Calculated properties

In experiments on HgSe (F-43m), the band gap is 0.0 eV (zero-gap material).
Task: estimate the TASK result for HgSe (P3221).
Answer: calculated energy band gap 2.06 eV

Q: What does DFT (PBEsol) give for Cd3Zn2Te4Se (Cm)?
A: The atomic volume is 30.2 Å^3/atom.

Task: estimate the DFT (PBEsol) result for In3Cu3Pd4Ni2 (P3m1) (at 9 GPa).
Answer: atomic volume 13.7 Å^3/atom

Q: What does mBEEF give for GaHg2AgTe4 (I-42m) (-0.75% isotropic strain within the (001) plane)?
A: The atomic volume is 32.5 Å^3/atom.

Experimentally, CuAgS (room-temperature orthorhombic (beta), Cmc21) has a band gap of 0.9 eV (optical diffuse reflectance).
Q: What does HSE06+D3(BJ) give for CuAgS (Ima2)?
A: The calculated Eg^dir is 1.236 eV and the median energy of optical excitations is 4.688 eV.

Task: estimate the DFT (PBEsol) result for TaBiPb2O6 (C2/m) (remark: without LO-TO splitting).
Answer: ω_max(Γ) 743 cm-1

Task: estimate the DFT (r2SCAN) result for Tl4MgLi3 (P-4m2).
Answer: heat of formation -0.11 eV atom⁻¹

When HgS (cinnabar, P3121) is measured, the longitudinal speed of sound is 2.4 km/s and the transverse speed of sound is 1.27 km/s. When HgS (phase not stated) is measured, the Debye temperature is 152 K (calorimetric, extrapolated to 0 K).
Q: What does DFT (PBEsol) give for HgS (R3m)?
A: The elastic stiffness coefficient c44 is 13.35 GPa, the isotropic Poisson ratio (VRH) is 0.380, the polycrystalline P-wave velocity is 3.261 km/s, the polycrystalline shear wave velocity is 1.437 km/s and the ΘD (elastic) is 164.3 K.

Task: estimate the rMGGAC result for NiWSe4 (P2/c) (+1.5% uniaxial strain along [100]) (remark: doubtful: the run may have ended in a false, metastable or unconverged electronic or spin state).
Answer: D(E) averaged from about 0.4 eV below to about 0.4 eV above EF 0.604 states/eV per atom

Task: estimate the DFT (r2SCAN) result for Sc8SnP6 (R-3) (at 1.5 GPa).
Answer: elastic stiffness coefficient c33 88.96 GPa, elastic stiffness coefficient c44 52.50 GPa, isotropic Poisson ratio (VRH) 0.259, polycrystalline P-wave velocity 5.784 km/s, polycrystalline shear wave velocity 3.299 km/s and ΘD (elastic) 394.1 K

Task: estimate the DFT (PBEsol) result for BaSrCu2S2F2 (P4mm).
Answer: elastic stiffness coefficient c33 103.1 GPa, elastic stiffness coefficient c44 40.82 GPa, isotropic Poisson ratio (VRH) 0.293, polycrystalline P-wave velocity 4.666 km/s, polycrystalline shear wave velocity 2.522 km/s and ΘD (elastic) 324.2 K

Task: estimate the r2SCAN50 result for ZnCaSiGeN4 (I-4) (-1% isotropic strain within the (001) plane).
Answer: calculated energy band gap 6.67 eV